Calculated properties

According to vdW-DF3-opt2, orthorhombic TbMnO3 (terbium manganese oxide) (Pnma, no. 62) has a ΔH_f of -2.88 eV/atom.
At the rVV10 level, CuN3 (I41/a) shows a ΔH_f of 0.55 eV/atom. In experiments on it, the formation enthalpy is 281.3 kJ/mol (thermochemical measurement).
According to r2SCAN, Mo2C (Pbcn) has a ΔH_f of -0.14 eV/atom. In experiments on it, the formation enthalpy is -52.3 kJ/mol (orthorhombic, 298 K).
According to r²SCAN+D4, langbeinite-type Tl2Cd2(SO4)3 has a ΔH_f of -1.53 eV/atom.
According to BEEF-vdW, with its ensemble's spread, A15 Nb3Pb has a ΔH_f of 0.16 eV/atom. Experiment gives it a formation enthalpy of -41.6 kJ/mol (high-temperature direct synthesis calorimetry).
At the r²SCAN0 level, monoclinic K3Mo10O30 (potassium molybdenum oxide) (C2/m, no. 12) shows a ΔH_f of -2.07 eV/atom.
According to HSE06, rock-salt SrTe (Fm-3m) has a ΔH_f of -1.96 eV/atom.
According to revPBE, tetragonal Tl2CdSnSe4 (thallium cadmium tin selenide) (I-42m, no. 121) has a ΔH_f of -0.45 eV/atom.
At the SCAN level, cubic CaTiO3 (Pm-3m) shows a ΔH_f of -3.42 eV/atom. Experimentally, CaTiO3 (orthorhombic perovskite, Pnma) has a formation enthalpy of -1660.6 kJ/mol (298 K).
At the revTPSS level, 1T-TiSe2 (P-3m1, no. 164) shows a ΔH_f of -1.18 eV/atom.
According to BEEF-vdW, monoclinic Li3NiCoMnO6 (C2, no. 5) has a ΔH_f of -1.62 eV/atom.
At the PET-OMATPES (a learned potential that was trained on r²SCAN), at its own relaxed structure and not DFT's level, AlB2-type LuB2 (P6/mmm, no. 191) shows a ΔH_f of -0.77 eV/atom.
At the PBE level, delafossite AgInO2 (R-3m, no. 166) shows a ΔH_f of -1.03 eV/atom.
According to RPBE, akermanite Ca2MgSi2O7 has a ΔH_f of -2.81 eV/atom. When it is measured, the formation enthalpy is -3866 kJ/mol, or -3.339 eV/atom (molten-borate solution calorimetry).
According to BLYP, skutterudite PrRu4P12 has a ΔH_f of -0.53 eV/atom.
According to B3LYP, α-Mg3Bi2 has a ΔH_f of -0.40 eV/atom. In experiments on it, the formation enthalpy is -36.5 kcal/mol.
At the r2SCAN level, monoclinic AuSe (gold selenide) (C2/m, no. 12) shows a ΔH_f of -0.13 eV/atom. In the lab, it shows a formation enthalpy of -9.008 kJ/mol.
At the r²SCAN+D4 level, cubic NiCr2O4 (nickel chromium oxide) (Fd-3m, no. 227) shows a ΔH_f of -2.10 eV/atom. Measurements on it find a formation enthalpy of -1375.7 kJ/mol (cubic, 298 K).
At the optB86b-vdW level, cubic SrTiO3 (Pm-3m) shows a ΔH_f of -3.39 eV/atom. Experiment gives it a formation enthalpy of -1653 kJ/mol (perovskite, galvanic cell measurements).
According to BEEF-vdW, Mg2Pb (Fm-3m) has a ΔH_f of 0.00 eV/atom. Measurements on it find a formation enthalpy of -12.6 kcal/mol.
According to PBE0, C15 NdIr2 has a ΔH_f of -0.80 eV/atom. In the lab, it shows a formation enthalpy of -203 kJ/mol (give or take 0.016, by direct synthesis calorimetry).
At the PBE0 level, cubic CsOs2O6 (cesium osmium oxide) (Fd-3m, no. 227) shows a ΔH_f of -1.12 eV/atom.
At the HSE06 level, TlSe-type TlInSe2 shows a ΔH_f of -0.62 eV/atom.
According to RPBE, cubic intermetallic MnIrSn (F-43m, no. 216) has a ΔH_f of -0.16 eV/atom.
At the r2SCAN level, α-NaVO3 shows a ΔH_f of -2.46 eV/atom. As measured, it has a formation enthalpy of -274.04 kcal/mol (298 K).
According to HSE06, corrected for spin-orbit coupling, monoclinic Li2MoO3(TeO3) (P21/c, no. 14) has a ΔH_f of -1.78 eV/atom.
At the SCAN level, CaZn2N2 (P-3m1) shows a ΔH_f of -0.53 eV/atom.
At the r²SCAN0 level, monoclinic Ga2S3 shows a ΔH_f of -0.89 eV/atom. Experimentally, it has a formation enthalpy of -516 kJ/mol (298 K, thermochemical tables).
At the B3LYP level, monoclinic Al2Mo3O12 (aluminum molybdenum oxide) (P21/c, no. 14) shows a ΔH_f of -2.55 eV/atom.
At the PBEsol level, alpha-WCl6 shows a ΔH_f of -0.92 eV/atom. When WCl6 (R-3) is measured, the formation enthalpy is -602.5 kJ/mol, or -0.8921 eV/atom (298 K).
According to SCAN, tetragonal CsAg5Te3 (cesium silver telluride) (P42/mnm, no. 136) has a ΔH_f of -0.34 eV/atom.
According to rVV10, rhombohedral intermetallic Li3Al2 (R-3m, no. 166) has a ΔH_f of -0.19 eV/atom.